DFT results

r2SCAN meta-GGA run on trigonal Nb₂Mo₂CN in P3m1 finished: D(E) averaged from about 0.2 eV below to about 0.2 eV above E_F = 0.504 states/eV per atom
HSE06 hybrid DFT run on CsCl-type iron monoaluminide, +0.8% biaxial strain in the (111) plane finished: calculated band gap = 0.0 eV [experiment: unstrained FeAl (Pm-3m): band gap = 0 eV (metallic, no gap)]
DFT (PBEsol) run on orthorhombic CoW₂Ta₃ in Cmmm finished: D(E) averaged from about 0.4 eV below to about 0.4 eV above E_F = 0.777 states/eV per atom, spin polarization near E_F = 5.74 %, largest atomic spin magnetic moment = 0.808 μ_B
PET-OMAD-S (machine-learned potential) run on rhombohedral Pb₄ZnS₄Se in R3m finished: cell volume per atom = 24 A^3/atom
PET-OMat-S (machine-learned potential) run on Fe2Rh5Pt in I4/mmm, +1.5% biaxial strain in the (001) plane finished: cell volume per atom = 14 A^3/atom
N12 run on TiMnSb in P4/nmm finished: D(E) averaged from about 0.2 eV below to about 0.2 eV above E_F = 0.620 states/eV per atom
PET-OMAD-S (machine-learned potential) run on hexagonal Ta₂SiC in P6₃/mmc finished: lowest optical-branch frequency at the BZ center (negative for an imaginary mode) = 79.38 cm⁻¹
PET-OMat-S (machine-learned potential) run on trigonal ZnPbMgSe₃ in P3m1 (remark: without LO-TO splitting) finished: highest-frequency Γ mode without LO–TO splitting = 243 cm⁻¹
MACE-MPA-0 (machine-learned potential) run on rhombohedral IrLa₂CaO₆ in R3̄ finished: cell volume per atom = 14 A^3/atom
DFT (PBEsol) run on rhombohedral Rh₆Nb₄Ta₃ in R3̄m finished: formation energy = -0.4 eV per atom
r2SCAN+rVV10 run on triclinic Mo₂TiHfO₁₀ in P1̄, +2.4% uniaxial strain along [001], other dimensions held (remark: doubtful) finished: hole effective mass (harmonic mean over directions) = 1.719 m₀
r2SCAN meta-GGA run on Pb3ZnSe2Te2 in Pmm2 (remark: doubtful: two programs disagree under PBEsol) finished: cell volume per atom = 31 A^3/atom
LC-ωPBE run on Li2SrCrO4 in I-42m (remark: without LO-TO splitting) finished: highest-frequency Γ mode without LO–TO splitting = 776 cm⁻¹
DFT (PBEsol) run on AlGeTaO6 in P42nm, +3% uniaxial strain along [001], other dimensions held finished: hole effective mass (harmonic mean over directions) = 1.598 m₀, energy relative to the unstrained structure = 12.70 meV per atom, stress along the uniaxial loading direction (positive for tension) = 13.64 GPa
HSEsol run on orthorhombic ZrLuSi₂ in Amm2 finished: calculated band gap = 0.0 eV
DFT (PBEsol) run on NaS in Cmce, +1.5% shear strain between [100] and [010] (remark: doubtful: it relaxed to a cell whose proportions differ from the given one's by over 8%) finished: average electron effective mass = 0.56 m₀
DFT (PBEsol) run on rhombohedral Mg₂Cd₃Te₅ in R3m finished: hole effective mass (harmonic mean over directions) = 0.247 m₀
r2SCAN meta-GGA run on orthorhombic PbCu₂Te₃ in Imm2 finished: crystal density = 6.663 g cm⁻³, average distance from each atom to its closest neighbor = 2.627 Å, unit-cell parameter a = 4.358 Å, cell parameter along the b axis = 13.28 Å, length of lattice vector c = 6.175 Å, ⟨d_NN⟩ (Pb site, 4-fold coordination) = 2.971 Å
PET-OMAD-S+D3(BJ) (machine-learned potential) run on rhombohedral Cd₂HgS₂Se in R3m finished: formation energy = -0.5 eV per atom
DFT (PBEsol) run on rhombohedral Al₃In₂P₅ in R3m finished: average electron effective mass = 0.35 m₀
BLYP run on orthorhombic RhRu in Pmma finished: D(E) averaged from about 0.2 eV below to about 0.2 eV above E_F = 1.161 states/eV per atom, average band velocity magnitude at E_F = 3.963 10⁵ m/s
DFT-LDA run on HfTaSnS6 in Cm finished: D(E) averaged from about 0.2 eV below to about 0.2 eV above E_F = 0.240 states/eV per atom
CHGNet 0.3.0 (machine-learned potential) run on cubic Rh₃LaB in Pm3̄m finished: cell volume per atom = 16 A^3/atom [experiment: volume = 15.27 Å³/atom (diffraction)]
r2SCAN meta-GGA run on CdSnAs2 in Ama2, -1.5% biaxial strain in the (001) plane finished: cell volume per atom = 28 A^3/atom
r2SCAN meta-GGA run on MgInGaTe4 in I-4 (remark: doubtful: it includes the strain energy of another functional's geometry) finished: formation energy = -0.6 eV per atom
rev-vdW-DF2 run on Sn5Se2I6 in C2/m finished: cell volume per atom = 35 A^3/atom
HSE06 hybrid DFT run on rhombohedral TlOsBr₆ in R3̄m, -0.75% uniaxial strain along [11-20] finished: largest atomic spin magnetic moment = 2.118 μ_B
rev-vdW-DF2 run on Pb2ZnO2Cl2 in C2/m, on the lattice of Sn2ZnO2Cl2 finished: calculated smallest direct gap = 2.656 eV
HSE06 hybrid DFT run on monoclinic Hg₂Cd₂S₃Se in Pm finished: cell volume per atom = 27 A^3/atom
r2SCAN meta-GGA run on orthorhombic Fe₄EuCaSi₄ in Cmmm, -1% biaxial strain in the (010) plane (remark: doubtful: it relaxed to a cell whose proportions differ from the given one's by over 8%) finished: cell volume per atom = 16 A^3/atom
HSE06 hybrid DFT run on orthorhombic ZnMnF₄ in P2₁2₁2 finished: largest atomic spin magnetic moment = 4.455 μ_B, energy relative to the Pnc2 ordering = 1.548 meV per atom
HSE12s+SOC run on orthorhombic PtNiPdSi₂ in Pmc2₁, +2.4% biaxial strain in the (100) plane finished: calculated band gap = 0.0 eV